Simulation summary

crystal & symmetry & system & theory & remark & result & lab value \\
\hline
CaMgSeTe & R3m & - & DFT-PBE & - & elastic constant C13 28.98 GPa; elastic constant C33 83.67 GPa; elastic constant C44 28.85 GPa & - \\
titanium orthosilicate (TiSiO$_4$) & Cmmm & - & AM05 & - & volume 9 Å³/atom & - \\
Ca3ZnO4 & P-6m2 & - & MACE-MPA-0 (machine-learned potential) & - & bulk modulus 85 GPa & - \\
LaTi2SbO6 & Cm & at 8 GPa & AM05 & - & volume 12 Å³/atom & - \\
Na$_2$Zn$_2$CSe & P4mm & uniaxial strain ∥ [110]: +3% & DFT-r2SCAN & - & calculated smallest direct gap 0.941 eV & - \\
NbMoTe$_4$ & P$\bar{6}$m2 & +3.6% (0001) biaxial strain & rev-vdW-DF2 & - & lattice constant a 3.733 Å; lattice constant c 13.56 Å; density 7.095 g/cm³; mean distance to the nearest neighbour 2.794 Å; shortest distance from Nb to its first shell of neighbours 2.815 Å; longest distance from Nb to its first shell of neighbours 2.815 Å & - \\
ordered Al$_{0.5}$In$_{0.5}$GaO$_3$ & P$\bar{3}$m1 & -0.75% (10$\bar{1}$0) biaxial strain & DFT-PBE & - & electron effective mass 0.24 m_e & - \\
Au3Cu3Sn5Bi & P3m1 & +2.4% biaxial strain in the (0001) plane & DFT-r2SCAN & - & lattice constant a 4.400 Å; lattice constant c 15.72 Å; density 9.979 g/cm³; mean distance to the nearest neighbour 2.700 Å; shortest distance from Bi to its first shell of neighbours 2.836 Å; longest distance from Bi to its first shell of neighbours 2.837 Å & - \\
magnesium metasilicate (MgSiO$_3$) & R32 & - & rigid-ion Morse (force field) & - & bulk modulus 215 GPa & MgSiO3 (perovskite, Pnma): bulk modulus = 264 GPa (single crystal, Brillouin scattering) \\
Y$_4$CdAs$_4$S & R3m & uniaxial strain ∥ [0001]: +2% & DFT-PBE & - & mean transverse strain -0.817 % & - \\
HgPb & P$\bar{6}$m2 & - & DFT-PBEsol & - & volume 27 Å³/atom & - \\
TiCo & Pm$\bar{3}$m & +1.5% (001) biaxial strain & PET-OMat-S (machine-learned potential) & - & lowest optical phonon at the zone centre (negative if imaginary) 210.0 cm⁻¹ & - \\
La$_2$WO$_6$ & Ccce & - & PET-OMAD-S (machine-learned potential) & - & shear modulus (Hill average) 21.47 GPa; Young's modulus (Hill average) 53.61 GPa; Poisson's ratio (Hill average) 0.248; longitudinal speed of sound in a polycrystal 3.113 km/s; transverse speed of sound in a polycrystal 1.802 km/s; elastic Debye temperature 238.5 K & - \\
Pd$_2$Ga & P$\bar{6}$2m & - & DFT-PBEsol & - & volume 14 Å³/atom & Pd2Ga (Pnma): volume = 14.54 Å³/atom (diffraction) \\
ordered Ga$_{0.5}$Al$_{0.5}$Bi & P3m1 & lattice fixed to that of GaAlSb$_2$ & PET-OMat-S (machine-learned potential) & without LO-TO splitting & highest zone-center phonon 309 cm-1 & - \\
HfZr$_2$S$_3$Se$_3$ & P3m1 & uniaxial strain ∥ [11$\bar{2}$0]: -4.5% & rev-vdW-DF2 & - & calculated band gap 0.0 eV & - \\